Within GFN1-xTB (tight binding), 3C-SiC (space group F-43m) ((001)-plane biaxial strain: +1%) is found to have a volume of 11.4 Å³/atom. In the lab, unstrained SiC (F-43m) shows a volume of 10.35 Å³/atom (diffraction).
Within PBEsol on HSE06 bands with spin–orbit coupling, antifluorite Li2Te (space group Fm-3m) (-1.2% uniaxial strain along [111]) is found to have an electron mobility at 300 K (mean over directions) of 126.9 cm²/(V s), an electron mobility at 300 K (along the stress) of 128.2 cm²/(V s), an electron mobility at 300 K (across the stress, on average) of 126.2 cm²/(V s), a hole mobility at 300 K (mean over directions) of 55.46 cm²/(V s), a hole mobility at 300 K (along the stress) of 82.96 cm²/(V s) and a hole mobility at 300 K (across the stress, on average) of 41.70 cm²/(V s).
Within PBEsol, Ca3Ga3Sn2GeH3 (space group R3) is found to have a volume of 18.7 Å³/atom.
Li2AuSn (space group F-43m) was studied in r2SCAN, where its volume equals 17.1 Å³/atom. As measured, it has a volume of 16.68 Å³/atom (diffraction).
SnS (space group P42/mmc) was studied in PBEsol, where its energy of formation equals -0.18 eV/atom. Experimentally, SnS (Pnma) has a formation enthalpy of -100 kJ/mol (298 K).
Within PBEsol, TiNb2C3 (space group P-3m1) (remark: without LO-TO splitting) is found to have a top optical phonon of 645 cm-1.
Within LAK, ZrRuPtSi2 (space group I-4m2) (cell parameters taken from ZrRuNiSi2) is found to have a calculated band gap of 0.00 eV.
zinc-blende InP (space group F-43m) ((001)-plane biaxial strain: -0.75%) was studied in PET-OMat-S+D3(BJ) (machine-learned potential), where its volume equals 25.4 Å³/atom. In experiments on unstrained InP (F-43m), the volume is 25.03 Å³/atom (diffraction).
alpha-Ta2C ((0001)-plane biaxial strain: -3.6%) was studied in PBEsol (remark: doubtful), where its mean Fermi velocity equals 3.929 10⁵ m/s.
ordered Sc0.5Al0.5N (space group P3m1) ((0001)-plane biaxial strain: +2.4%) was studied in PBEsol, where its energy relative to the unstrained cell equals 6.705 meV/atom and its mean in-plane stress, positive in tension equals 3.116 GPa.
Within rSCAN, Na3As-type Na3Sb ((0001)-plane biaxial strain: +2%, cell clamped out of plane) is found to have a calculated band gap of 0.76 eV. Measurements on unstrained Na3Sb (α, P63/mmc) find a band gap of 1.1 eV.
Ru3Pt (space group P-6m2) (cell parameters taken from Ru3Cu) was studied in PBE, where its calculated band gap equals 0.00 eV.
Within PBEsol, ScBO3 (space group R-3c) (cell parameters taken from LuBO3) is found to have a hole mass (harmonic mean over directions) of 1.751 m_e.
YScAlN3 (space group P3m1) was studied in PET-MAD-S 1.6 (machine-learned potential), where its energy of formation equals -1.74 eV/atom.
Within PBEsol, Cu3Au-type Ni3Sn is found to have a bulk modulus of 189 GPa.
Within PET-OMAD-S (machine-learned potential), AlB2-type YB2 (space group P6/mmm) (at 4 GPa) (remark: without LO-TO splitting) is found to have a top optical phonon of 641 cm-1.
K2Te (space group Fm-3m) ((001)-plane biaxial strain: +2%, cell clamped out of plane) was studied in r2SCAN, where its calculated smallest direct gap equals 2.518 eV.
Within SCAN, Rb2PdC2 (space group P-3m1) (cell parameters taken from K2PdC2) is found to have a calculated band gap of 1.80 eV. As measured, Rb2PdC2 (P-3m1) has an optical gap of 2.77 eV (at the absorption edge's inflection point, at an unstated temperature, by diffuse reflectance, on a powder).
CdZnSSe (space group P3m1) was studied in PBEsol (remark: without LO-TO splitting), where its top optical phonon equals 298 cm-1.
Within revTPSS, L12 AgPt3 (remark: doubtful: it includes the strain energy of another functional's geometry) is found to have an energy of mixing from Pt and Ag in the Fm-3m structure of 23.94 meV/atom.
Within r2SCAN, stannite Cu2ZnGeTe4 is found to have a calculated band gap of 0.00 eV.
Within PET-OMAD-S (machine-learned potential), TiSiC2 (space group P-4m2) (on the lattice of GeSiC2) is found to have a lowest optical phonon at the zone centre (negative if imaginary) of 244.2 cm⁻¹.
VB2 (space group R-3m) was studied in PBEsol, where its volume equals 8.2 Å³/atom. In the lab, VB2 (P6/mmm) shows a volume of 7.82 Å³/atom (diffraction).
Ag2CuAl (space group P3m1) was studied in LDA, where its density of states within about 0.2 eV of the Fermi level equals 0.284 states/eV per atom and its mean Fermi velocity equals 8.629 10⁵ m/s.
C (space group R-3m) ((0001)-plane biaxial strain: -2%) was studied in HSE06, where its calculated band gap equals 0.00 eV. In experiments on unstrained C (phase not stated), the band gap is 5.47 eV (indirect).
Within PBEsol, Li2O (space group Fm-3m) (at 2.5 GPa) is found to have a bulk modulus of 94 GPa. In experiments on Li2O (anti-fluorite, Fm-3m) at ambient pressure, the bulk modulus is 90 GPa.
La2O2Se (space group P-3m1) was studied in PET-MAD-S 1.6 (machine-learned potential), where its mean lattice thermal conductivity at 300 K equals 8.187 W/(m K), its lattice thermal conductivity across the c axis at 300 K equals 8.541 W/(m K), its lattice thermal conductivity along the c axis at 300 K equals 7.480 W/(m K) and its mean lattice thermal conductivity at 300 K with a single isotope of each element equals 8.338 W/(m K).
Within GW (G₀W₀@PBE), Al2AsSb (space group P-4m2) (+2% biaxial strain in the (001) plane, other dimensions held) is found to have a calculated smallest direct gap of 1.336 eV.
B2PSb (space group R3m) ((0001)-plane biaxial strain: +2%) was studied in rev-vdW-DF2, where its calculated smallest direct gap equals 1.091 eV.
HfTaC2 (space group P4/nmm) was studied in revPBE, where its density of states within about 0.2 eV of the Fermi level equals 0.223 states/eV per atom.
InPS4 (space group I-4) was studied in PET-OMat-S+D3(BJ) (machine-learned potential), where its volume equals 23.6 Å³/atom. In the lab, it shows a volume of 23.87 Å³/atom (diffraction).
α-Ti was studied in rSCAN, where its density of states within about 0.2 eV of the Fermi level equals 0.874 states/eV per atom and its mean Fermi velocity equals 3.234 10⁵ m/s.